Computed values

When a neutral Sr vacancy in Sr2MnWO6 [P21/c] (40-atom cell) is calculated with GAM (remark: not the ground state), the net spin moment of the cell is 18 μB and the largest spin moment on one atom is 4.336 μB.
We ran AM05 on the (100) face of Fe4 Ni5 Pd4 [I4/m] (4.7 Å thick) (remark: doubtful: it includes the strain energy of another functional's geometry) and found that its surface energy is 2.48 J/m².
We ran DFT-r2SCAN on a sheet of Sn2Se3S and found that its electron affinity is 5.34 eV.
When RbCeS2 [R-3m] is calculated with EV93, the net moment is 0.25 μB per atom.
We ran DFT-r2SCAN on Ag4 S3 Sr2 Te1 [Amm2] and found that its volume is 23.1 Å³ per atom.
We ran DFT (LDA) on Ge2 Mn9 Si1 [P-3m1] and found that its net moment is 1.38 μB per atom.
We ran SOGGA on a neutral O vacancy (next to 1 Cu) in YCuO3 [Pnma] (40-atom cell, from the pure elements) (remark: doubtful: it includes the strain energy of another functional's geometry) and found that its defect formation energy is 1.64 eV.
We ran LAK on a 2D form of Ge1 Sb2 Se4 [R3m] (1 monolayer) (remark: doubtful) and found that its ionization potential is 5.68 eV.
We ran PET-OMat-S (machine-learned potential) on In1 Mo1 O4 [P21/c] and found that its shear modulus (Hill average) is 62.97 GPa, its Young's modulus (Hill average) is 165.7 GPa, its Poisson's ratio (Hill average) is 0.316, its longitudinal speed of sound in a polycrystal is 6.179 km/s, its transverse speed of sound in a polycrystal is 3.204 km/s and its elastic Debye temperature is 461.3 K.
When the (010) face of Cd1 O2 Zn1 [Pna21] (13.7 Å thick) is calculated with HSEsol, the calculated smallest direct gap is 1.877 eV.
We ran DFT-PBEsol on Co2 Cr1 [P21/m] and found that its lattice constant a is 2.450 Å, its lattice constant b is 3.919 Å, its lattice constant c is 6.499 Å, its density is 9.204 g/cm³, its mean distance to the nearest neighbour is 2.416 Å and its mean distance from Cr to its 12 nearest neighbours is 2.436 Å.
When C3 Si7 [I-4m2] is calculated with DFT-r2SCAN, the density of states within about 0.4 eV of the Fermi level is 0.108 states/eV per atom.
When the point defect V_{Ni} (q = 0) in Ge3 Ni1 Y2 [P6/mmm] (supercell size: 24 atoms) is calculated with DFT-PBEsol, the density of states within about 0.4 eV of the Fermi level is 0.393 states/eV per atom.
When the point defect V_{Ba} (q = 0) in Au1 Ba6 Pt2 [P-31m] (relative to the pure elements, supercell of 27 atoms) is calculated with DFT-r2SCAN, the defect formation energy is 2.08 eV.
When fcc Ag is calculated with EAM (force field), the volume is 17.1 Å³ per atom. Experimentally, Ag (Fm-3m) has a volume of 17.06 Å³/atom (diffraction).
We ran DFT-r2SCAN on orthorhombic Co2Si and found that its density of states within about 0.4 eV of the Fermi level is 0.658 states/eV per atom, its spin polarisation near the Fermi level is -31.79 % and its largest spin moment on one atom is 1.079 μB.
We ran HSEsol on the (001) surface of MgHf5Ir6 [Immm] (13.0 Å film) (remark: doubtful) and found that its density of states within about 0.2 eV of the Fermi level is 0.543 states/eV per atom.
When delta-Al3Ni2 is calculated with SCAN, the density of states within about 0.4 eV of the Fermi level is 0.282 states/eV per atom.
We ran DFT-HSE06 on As substituting for N (site 1 of 5) in Ga7AlN5P3 [Pm] (1 in 10) and found that its substitution energy is 0.60 eV.
When a neutral Al-on-As antisite (next to 1 Al and 3 Ga) in Ga2Al2N3As [P1] (32-atom cell) is calculated with DFT-r2SCAN, the density of states within about 0.4 eV of the Fermi level is 0.104 states/eV per atom.
When Br2 Cl2 Fr1 K2 Rb1 [P2/m] is calculated with PET-MAD-S 1.6 (machine-learned potential), the volume is 38.9 Å³ per atom.
We ran DFT-HSE06 on O3 Ti1 W1 [C2/m] and found that its density of states within about 0.2 eV of the Fermi level is 0.341 states/eV per atom.
When Mg3DyY2ZnSi2 [Amm2] is calculated with PET-OMat-S (machine-learned potential), the bulk modulus is 68 GPa.
We ran DFT (LDA) on Cd5 Mg3 Si4 [P-43m] and found that its volume is 20.3 Å³ per atom.
We ran SevenNet-0 (machine-learned potential) on Co2 Se3 [R-3c] and found that its elastic constant C44 is 29.55 GPa, its Poisson's ratio (Hill average) is 0.375, its longitudinal speed of sound in a polycrystal is 4.468 km/s, its transverse speed of sound in a polycrystal is 1.999 km/s and its elastic Debye temperature is 263.2 K.
When the (11-20) surface of Zr3MoAl2N2 [P3m1] (4.8 Å film) is calculated with r2SCAN+D3(BJ)-ATM, the surface energy is 2.02 J/m².
We ran DFT-HSE06 on TaNb2C2 [R-3m] and found that its density of states within about 0.2 eV of the Fermi level is 0.270 states/eV per atom.
When Nb1 Pd8 Ta3 [Immm] is calculated with DFT-PBEsol (remark: doubtful: it relaxed to a cell whose proportions differ from the given one's by over 8%), the volume is 15.5 Å³ per atom.
We ran rev-vdW-DF2 on the (0001) surface of Rh [R-3m] (19.6 Å film) (remark: doubtful: it includes the strain energy of another functional's geometry) and found that its surface energy is 2.36 J/m².
When the (100) face of Bi2 S1 Sc2 Sr2 [I4/mmm] (9.7 Å thick) is calculated with DFT (LDA), the work function is 2.41 eV.
We ran AM05 on Sr substituting for Y (next to 6 Ag and 4 Au) in Y2AuAg3 [P4mm] (1 in 8) (remark: doubtful: it includes the strain energy of another functional's geometry) and found that its substitution energy is 1.06 eV.
We ran r2SCAN+D3(BJ) on a 2D form of Nb1 Te4 W1 [Cm] (1 monolayer) and found that its density of states within about 0.2 eV of the Fermi level is 0.613 states/eV per atom.